DFT results

Hg₂P₃Cl in C2/c, #15 by HSE06@PBE => computed band gap 1.7 eV
ZrSnC₂ in P-4m2, #115 by HSE06 => computed band gap 1.2 eV
Fe4Mn2CoPt in P4/mmm by optB88-vdW => computed band gap 0.0 eV
MgSiO3 in C2/m, (001) surface, 22.1 Å film by LDA => computed band gap 2.7 eV [measured: bulk MgSiO3 (enstatite, Pbca): band gap = 8.8 eV (300 K, normal-incidence specular reflectance)]
half-Heusler LiGaSi by vdW-DF-C09 (remark: doubtful: the gap is so narrow that the bands may be crossed or inverted) => computed band gap 0.1 eV
zirconium germanate in Cmmm, #65 by HSE06@PBE => computed band gap 3.2 eV
ordered Sn₀.₅Ge₀.₅SSe, freestanding sheet by HSE06@PBE => computed band gap 1.1 eV
SnO2, (100) film, about 7 Å thick, with S for the outermost O by PBE0@PBE => computed band gap 1.8 eV
Zn₃STe₂(0 1 0) slab in Cm, #8, slab thickness = 18.9 Å by HSE06@PBE => computed band gap 1.9 eV
germania in C2/m, #12 by PBE => computed band gap 1.3 eV [measured: GeO2 (amorphous): optical gap = 5.6 eV (absorption edge, fused glass)]
SnZnSe₂ in R3m, #160 by HSE06@PBE => computed band gap 0.6 eV
galena (PbS) in Fm-3m by PBE => computed band gap 0.5 eV [measured: band gap = 0.41 eV (powder, diffuse reflectance)]